DFT results

PBEsol gives AlInO₃ [Cm] a computed largest eigenvalue gap in the neighborhood of the Fermi level of 2.000 eV and a computed energy gap between occupied and unoccupied states of 2.000 eV.
HSE03 predicts that Se₈Sn₃Zr [P3̄m1] has a computed largest eigenvalue gap in the neighborhood of the Fermi level of 0.628 eV and a computed energy gap between occupied and unoccupied states of 0.628 eV.
HSE06@PBE gives a neutral O vacancy in K2CaC2O6 [C2/m] (33-atom cell) a computed largest eigenvalue gap in the neighborhood of the Fermi level of 4.741 eV and a computed energy gap between occupied and unoccupied states of 4.741 eV.
PBE+D3(BJ) gives substitutional In on the Si site in willemite-II N₄Si₃ [I4̄3d] (1/12 substitution) a computed largest eigenvalue gap in the neighborhood of the Fermi level of 3.711 eV and a computed energy gap between occupied and unoccupied states of 0.000 eV. As measured, undoped N4Si3 (amorphous) has a band gap of 5.0 eV (stoichiometric).
HSE06@PBE predicts that substitutional N on the O site (site 7 of 8) in MoO₁₀WZr₂ [Cm] (with 10% nitrogen) has a computed largest eigenvalue gap in the neighborhood of the Fermi level of 1.637 eV, a computed energy gap between occupied and unoccupied states of 1.637 eV, a net μ_spin per cell of 1 μB and a largest on-site spin moment of 0.215 μB.
HSE03 gives As₂S₃Y₄ [P6̄m2] (remark: doubtful: the k-points may have missed a band edge, or a crossing of bands) a computed largest eigenvalue gap in the neighborhood of the Fermi level of 0.456 eV and a computed energy gap between occupied and unoccupied states of 0.456 eV.
HSE06@PBE gives C₅Si₄Sn [P3m1] a computed largest eigenvalue gap in the neighborhood of the Fermi level of 1.835 eV and a computed energy gap between occupied and unoccupied states of 1.835 eV.
HSE06@PBE gives a neutral O vacancy (next to 4 Mg and 2 Zn) in Mg2CdZnO4 [P4/mmm] (32-atom cell) a computed largest eigenvalue gap in the neighborhood of the Fermi level of 2.068 eV and a computed energy gap between occupied and unoccupied states of 2.068 eV.
r²SCAN+D3(BJ) gives GeO₈Si₂Sn [P1] a computed largest eigenvalue gap in the neighborhood of the Fermi level of 3.896 eV and a computed energy gap between occupied and unoccupied states of 3.896 eV.
rev-vdW-DF2 gives Ga₃InSe₄ [P3m1] (at a (0001) biaxial strain of -1%) a computed largest eigenvalue gap in the neighborhood of the Fermi level of 0.623 eV and a computed energy gap between occupied and unoccupied states of 0.623 eV.
PBEsol predicts that substitutional P on the Si site (next to 2 Ge and 2 Si) in GeSi₅ [Imm2] (1/25 substitution) has a computed largest eigenvalue gap in the neighborhood of the Fermi level of 0.490 eV and a computed energy gap between occupied and unoccupied states of 0.000 eV.
HSE06 gives a neutral Al-on-N antisite (next to 6 Al) in Al₂GaN₃ [P3̄m1] (24 atoms per supercell) (remark: doubtful) a computed largest eigenvalue gap in the neighborhood of the Fermi level of 0.774 eV, a net μ_spin per cell of 0.466 μB and a largest on-site spin moment of 0.090 μB. In the lab, Al2GaN3 (alloy, P63mc) shows a band gap of 4.87 eV (film, optical transmittance and reflectance).
LDA gives substitutional Ga on the Si site (site 1 of 5) in C₆Si₅Sn [Pm] (1/10 substitution) a computed largest eigenvalue gap in the neighborhood of the Fermi level of 1.141 eV and a computed energy gap between occupied and unoccupied states of 0.000 eV.
r²SCAN predicts that a neutral vacancy on the Sc sublattice (site 2 of 3) in InN₂Sc [Pm] (24 atoms per supercell) has a computed largest eigenvalue gap in the neighborhood of the Fermi level of 1.061 eV and a computed energy gap between occupied and unoccupied states of 0.000 eV.
r²SCAN+D3(BJ) gives substitutional P on the As site in thortveitite-type As₂Mg₂O₇ (1/6 substitution) a computed largest eigenvalue gap in the neighborhood of the Fermi level of 4.043 eV and a computed energy gap between occupied and unoccupied states of 4.043 eV.
WC gives BaMnO₃ [Pm3̄m] a computed largest eigenvalue gap in the neighborhood of the Fermi level of 0.313 eV and a computed energy gap between occupied and unoccupied states of 0.313 eV.
r²SCANh predicts that substitutional Mg on the Al site in AlGa₃N₄ [Pmc2₁] (1/4 substitution) has a computed largest eigenvalue gap in the neighborhood of the Fermi level of 2.969 eV and a computed energy gap between occupied and unoccupied states of 0.000 eV. In the lab, AlGa3N4 (alloy, P63mc) shows a band gap of 3.95 eV (film, 106 nm, 300 K, spectroscopic ellipsometry).
PBE0 gives S₄SnSr₂ [Ama2] a computed largest eigenvalue gap in the neighborhood of the Fermi level of 4.407 eV and a computed energy gap between occupied and unoccupied states of 4.407 eV.
LDA gives S₅SeSn₂Zr [P3m1] a computed largest eigenvalue gap in the neighborhood of the Fermi level of 0.471 eV and a computed energy gap between occupied and unoccupied states of 0.471 eV.
WC predicts that a neutral vacancy on the Ga sublattice in spinel Ga₂O₄Zn [Fd3̄m] (28 atoms per supercell) has a computed largest eigenvalue gap in the neighborhood of the Fermi level of 1.732 eV and a computed energy gap between occupied and unoccupied states of 0.000 eV.
MS2 gives substitutional Cl on the S site in SSeW [P3̄m1] (1/8 substitution) a computed largest eigenvalue gap in the neighborhood of the Fermi level of 0.679 eV and a computed energy gap between occupied and unoccupied states of 0.000 eV. Experimentally, SSeW (P3m1) has an optical gap of 1.9 eV (film, 1 layer, 0 K, photoluminescence).
PBE gives substitutional In on the Cd site in CdSe₂Zn [R3m] (1/7 substitution) a computed largest eigenvalue gap in the neighborhood of the Fermi level of 0.525 eV and a computed energy gap between occupied and unoccupied states of 0.000 eV. Experimentally, undoped CdSe2Zn (alloy, F-43m) has a band gap of 2.1 eV (experimental value quoted from Adachi's 2009 compilation).
PBE+D3(BJ) predicts that substitutional Ga on the Al site in AlInN₂ [I4̄2d] (1/10 substitution) has a computed largest eigenvalue gap in the neighborhood of the Fermi level of 1.502 eV and a computed energy gap between occupied and unoccupied states of 1.502 eV. In the lab, Al0.5In0.5N (alloy, wurtzite, P63mc) shows an optical gap of 2.56 eV (film, sputtered on sapphire, degenerate n-type 10^20-10^21 cm-3, Burstein-Moss shifted).
AM05 predicts that a neutral Ge self-interstitial in GeN₈Si₅ [Pm] (28 atoms per supercell) has a computed largest eigenvalue gap in the neighborhood of the Fermi level of 2.442 eV and a computed energy gap between occupied and unoccupied states of 0.539 eV.
HSE06 gives a neutral As-on-Ga antisite (site 2 of 2) in Ga2Al3As5 [Cm] (30-atom cell) a computed largest eigenvalue gap in the neighborhood of the Fermi level of 0.685 eV and a computed energy gap between occupied and unoccupied states of 0.685 eV.
PBE+D3(BJ) gives I substituting for Se (site 2 of 4) in MoSSe [Pm] (1 in 8) a computed largest eigenvalue gap in the neighborhood of the Fermi level of 0.504 eV and a computed energy gap between occupied and unoccupied states of 0.000 eV. Measurements on MoSSe (P3m1) find an optical gap of 1.78 eV (film, 1 layer, 0 K, photoluminescence of the neutral exciton).
HSE06@PBE predicts that a neutral vacancy on the S sublattice in Cd₂SSe [P4̄m2] (32-atom simulation cell, +3% equibiaxial strain parallel to (001)) has a computed largest eigenvalue gap in the neighborhood of the Fermi level of 1.994 eV and a computed energy gap between occupied and unoccupied states of 1.994 eV.
PBEsol predicts that a neutral vacancy on the S sublattice (next to 2 Ge and 1 Sn) in GeSSeSn [Pm] (32 atoms per supercell) has a computed largest eigenvalue gap in the neighborhood of the Fermi level of 0.406 eV and a computed energy gap between occupied and unoccupied states of 0.406 eV.
PBEsol gives substitutional Sb on the Si site in Ge₃N₈Si₃ [R3̄m] (1/6 substitution) a computed largest eigenvalue gap in the neighborhood of the Fermi level of 2.199 eV and a computed energy gap between occupied and unoccupied states of 0.000 eV.
HSE06 gives substitutional Cl on the Se site in GeSe₂ [I4̄2d] (1/16 substitution) a computed largest eigenvalue gap in the neighborhood of the Fermi level of 1.192 eV, a computed energy gap between occupied and unoccupied states of 0.682 eV, a net μ_spin per cell of 1 μB and a largest on-site spin moment of 0.130 μB. In the lab, undoped GeSe2 (amorphous) shows an optical gap of 2.2 eV (optical absorption).
HSE06@PBE predicts that a neutral In-on-Ga antisite in GaInO₃ [R3̄] (40 atoms per supercell) has a computed largest eigenvalue gap in the neighborhood of the Fermi level of 3.049 eV and a computed energy gap between occupied and unoccupied states of 3.049 eV. When undoped GaInO3 (β-Ga2O3 type, C2/m) is measured, the band gap is 3.3 eV (approximate).
PBE predicts that substitutional Ti on the Al site in AlInO₆Sc₂ [R3] (1/4 substitution) has a computed largest eigenvalue gap in the neighborhood of the Fermi level of 3.817 eV and a computed energy gap between occupied and unoccupied states of 0.000 eV.